DFT results

Sr₂Ga₂Si₂PN₅ in P1 / DFT-PBEsol / mean atomic volume 14.1 Å³ per atom
ordered AlP₀.₂₅Sb₀.₇₅ in P-4m2 / r2SCAN+D3(BJ)-ATM / mean atomic volume 26.7 Å³ per atom
1T-HfSe₂ in P-3m1 / rVV10 / mean atomic volume 25.8 Å³ per atom
ordered HgSn₀.₅Ge₀.₅P₂ in I-4 / DFT-PBEsol / mean atomic volume 23.5 Å³ per atom
Ag₈Al in I4/mmm, +3% biaxial strain in the (110) plane / DFT (r2SCAN) / mean atomic volume 17.2 Å³ per atom
MgBeZn₄Se₆ in P3m1 / PET-OMat-S (machine-learned potential) / mean atomic volume 23.1 Å³ per atom
CaMg₅As₄ in P-3m1 / optB88-vdW / mean atomic volume 22.6 Å³ per atom
Ag2CdSnSe2S2 in Pm / r2SCAN+rVV10 / mean atomic volume 25.9 Å³ per atom
Ga4AlP4Sb in Imm2, -3% biaxial strain in the (001) plane / hybrid DFT (HSE06) / mean atomic volume 21.2 Å³ per atom
RuSi2Al6 in P-62m / DFT-PBEsol / mean atomic volume 15.7 Å³ per atom
Pd₇Li in Fm-3m / MACE-MPA-0 (machine-learned potential) / mean atomic volume 15.2 Å³ per atom
Mg2PdO4 in Cmmm / MACE-MPA-0 (machine-learned potential) / mean atomic volume 11.4 Å³ per atom
CrFeCoSi in F-43m / SevenNet-0 (machine-learned potential) / mean atomic volume 11.3 Å³ per atom
ordered Mg₀.₂Zn₀.₈Te in I-4m2 / PBEsol+U / mean atomic volume 28.5 Å³ per atom
BaRh2GaAs in I4mm, -1% biaxial strain in the (100) plane / hybrid DFT (HSE06) / mean atomic volume 20.8 Å³ per atom
Zr₄CO₃ in P2/m / N12 / mean atomic volume 12.0 Å³ per atom
Ca₃GeO in Imma / r2SCAN+D3(BJ) / mean atomic volume 20.5 Å³ per atom [experiment: Ca3GeO (Pm-3m): volume 21.14 Å³/atom (diffraction)]
Li₂MnSnSe₄ in I-4, +1.5% biaxial strain in the (001) plane / SevenNet-l3i5 (machine-learned potential) / mean atomic volume 26.5 Å³ per atom
CaGeSi in Imma / PET-OMAD-S (machine-learned potential) / mean atomic volume 19.3 Å³ per atom
HgZn4STe4 in I-4 / LDA+U / mean atomic volume 25.9 Å³ per atom
ordered W₀.₂₅Mo₀.₇₅ in Cmmm / PET-MAD-S 1.6 (machine-learned potential) / mean atomic volume 15.9 Å³ per atom
PtZn2Ga in P4/mmm / DFT (r2SCAN) / mean atomic volume 14.8 Å³ per atom
InAl₃Ga₃P₄Sb₃ in Cm / DFT-PBEsol / mean atomic volume 24.2 Å³ per atom
AgAlS₂ in R-3m / r2SCAN+D4 / mean atomic volume 19.4 Å³ per atom [experiment: AgAlS2 (P3m1): volume 18.14 Å³/atom (diffraction)]